First-principles data

| Crystal | Space group | Case | Functional | Remark | Result | experiment |
|---|---|---|---|---|---|---|
| LiNbO3 | P2_1/c, monoclinic | - | GGA-PBEsol | - | volume 11.9 Å3/atom | LiNbO3 (R3c): volume = 10.62 Å³/atom (300 K, diffraction) |
| NiCoAl | F-43m, cubic | biaxial ε_∥ = -0.75%, (001) plane | GGA-PBE | - | D_calc 5.826 g/cm³; ⟨d_NN⟩ 2.375 Å; min. Ni–1NN distance 2.375 Å; longest Ni–neighbour distance in the first coordination sphere 2.375 Å; (001) out-of-plane strain 1.054 % | - |
| Au4Ag5Sn3 | P3m1, trigonal | biaxial ε_∥ = -2.4%, (0001) plane | GGA-PBEsol | - | volume 18.2 Å3/atom | - |
| HfZrO4 | P-4m2, tetragonal | biaxial ε_∥ = -1.2%, (001) plane | BLYP | - | volume 11.6 Å3/atom | - |
| Sr2HfRuO6 | I4/m, tetragonal | biaxial ε_∥ = +1%, (001) plane | r²SCAN | - | density of states within about 0.2 eV of the Fermi energy 0.269 states/eV per atom; spin polarization near E_F -100 %; largest atomic spin magnetic moment 1.480 μB | - |
| Ca2CdSb | Amm2, orthorhombic | - | PET-OMAD-S (machine-learned potential) | - | volume 28.8 Å3/atom | - |
| Zn4AlVO8 | P2/m, monoclinic | - | HSE | - | calculated lowest direct band-gap energy E_dir 1.762 eV | - |
| WSe2 | - | sheet, +2% biaxial strain in its plane | SevenNet-l3i5 (machine-learned potential) | - | total energy per atom referenced to zero strain 10.86 meV per atom; mean in-plane 2D stress (positive = tensile) 2.621 N/m | - |
| In2PAs | P3m1, trigonal | - | GGA-PBE | - | volume 28.3 Å3/atom | - |
| zinc-blende GaN | F-43m | - | PET-OMAD-S (machine-learned potential) | - | volume 11.4 Å3/atom | GaN (P63mc): volume = 11.52 Å³/atom (diffraction) |
| CdF2 | - | sheet | GLLB-SC | doubtful | direction-averaged hole mass m_h (harmonic mean) 2.227 mₑ | - |
| ZrHf3O8 | I-42d | - | MACE-MPA-0 (machine-learned potential) | - | G_VRH 42.54 GPa; Young's modulus (Voigt–Reuss–Hill average) 117.3 GPa; highest Gamma-point phonon wavenumber of the calculated cell 702.6 cm⁻¹; energy relative to the P-4m2 ordering 0.495 meV per atom; Voigt-Reuss-Hill Poisson ratio ν_VRH 0.379; polycrystalline longitudinal elastic wave velocity v_l 5.498 km s⁻¹ | - |
| Sn2Pb3Si3 | R3m, rhombohedral | - | PET-OMAD-S (machine-learned potential) | - | elastic stiffness coefficient c44 15.99 GPa | - |
| GeBiGa3Te7 | P3m1, trigonal | biaxial ε_∥ = +1.5%, (0001) plane | r2SCAN+rVV10 | - | a-axis lattice constant 4.161 Å; length of lattice vector c 23.26 Å; D_calc 6.590 g/cm³; ⟨d_NN⟩ 2.855 Å; min. Ga–1NN distance 2.736 Å; longest Ga–neighbour distance in the first coordination sphere 3.073 Å | - |
| Hf4ZrN5 | R-3m, rhombohedral | pressure: 9 GPa | GGA-PBEsol | - | volume 11.1 Å3/atom | - |
| HgS | Cmcm | - | rev-vdW-DF2 | - | a-axis lattice constant 3.756 Å; lattice parameter b 12.45 Å; length of lattice vector c 3.815 Å; D_calc 8.662 g/cm³; ⟨d_NN⟩ 2.681 Å; closest interatomic contact involving mercury 2.681 Å | HgS (cinnabar, P3121): density = 8.12 g/cm³ (293 K) |
| PbTiCl3I3 | - | two-dimensional (2D) nanosheet | WC | - | electron affinity χ 5.06 eV | - |
| Cd3MgS2Se2 | P3m1 | - | PBEsol+U | - | volume 26.0 Å3/atom | - |
| CeNiSi2 | Cmcm, orthorhombic | - | GGA-PBE | - | a-axis lattice constant 4.112 Å; lattice parameter b 16.32 Å; length of lattice vector c 4.060 Å; D_calc 6.216 g/cm³; ⟨d_NN⟩ 2.503 Å; min. Si–1NN distance 2.298 Å | density = 6.12 g/cm³ (CeNiSi2 type, X-ray density, X-ray diffraction) |
| Zn2SSe | P3m1, trigonal | - | GGA-PBE | - | a-axis lattice constant 3.948 Å; length of lattice vector c 6.484 Å; D_calc 4.587 g/cm³; ⟨d_NN⟩ 2.392 Å; min. S–1NN distance 2.360 Å; longest S–neighbour distance in the first coordination sphere 2.395 Å | - |
| WGeSi2O8 | C2/m, monoclinic | +0.5% strain applied along the [010] axis | GGA-PBEsol | - | volume 9.2 Å3/atom | - |
| AlPO4 | I-4, tetragonal | biaxial ε_∥ = +2%, (001) plane | GGA-PBEsol | - | lowest zone-center optical phonon frequency (negative if imaginary) 102.8 cm⁻¹; mean clamped-ion dielectric constant 2.137; isotropically averaged refractive index n(λ → ∞) 1.462; birefringence Δn (n_e − n_o) -0.002 | unstrained AlPO4 (P3221): electronic permittivity = 2.35 (along c, optical value quoted from Weber's handbook); unstrained AlPO4 (berlinite, P3121): refractive index = 1.524 (at 589 nm) |
| TlSe-type TlInS2 | I4/mcm | - | r²SCAN | - | direction-averaged hole mass m_h (harmonic mean) 0.617 mₑ | - |
| ScYO3 | R-3c, rhombohedral | - | GGA-PBEsol | doubtful | volume 13.8 Å3/atom | - |
| SnGeO4 | P2_1/c, monoclinic | biaxial ε_∥ = -0.5%, (001) plane | revPBE+D3 | - | direction-averaged hole mass m_h (harmonic mean) 1.554 mₑ | - |
| Mn4SeTe3 | Pmm2 | +3.6% shear strain between [100] and [001] | rev-vdW-DF2 | - | total magnetic moment per atom 0.00 μ_B/atom | - |
| SrMg2Bi2 | P-3m1 | - | r²SCAN | - | elastic stiffness coefficient c33 66.24 GPa; elastic stiffness coefficient c44 27.23 GPa; Voigt-Reuss-Hill Poisson ratio ν_VRH 0.218; polycrystalline longitudinal elastic wave velocity v_l 3.529 km s⁻¹; transverse sound velocity v_t of the polycrystalline aggregate 2.120 km s⁻¹; θ_D from elastic constants 219.9 K | - |
| hexagonal GeSb4Te7 | - | biaxial ε_∥ = -2%, (0001) plane | DFT-LDA | - | calculated energy gap 0.18 eV | GeSb4Te7 (amorphous): optical gap = 0.5 eV (film, optical transmission) |
| Mg2ZnO3 | P-3m1, trigonal | - | GGA-PBE | - | ΔH_f -2.22 eV per atom | - |
| W2S3Se | - | two-dimensional (2D) nanosheet, uniaxial strain of +4% parallel to the shortest primitive vector, no Poisson relaxation | HSE | - | calculated lowest direct band-gap energy E_dir 2.005 eV | - |
| Na3Cl2Br | I4/mmm | +3% biaxial strain in the (110) plane, other dimensions held | SevenNet-0 (machine-learned potential) | - | lowest zone-center optical phonon frequency (negative if imaginary) 54.95 cm⁻¹ | - |
| Mn2PBr | P3m1, trigonal | at the lattice parameters of Mn2PI | GGA-PBEsol | - | total magnetic moment per atom 2.00 μ_B/atom | - |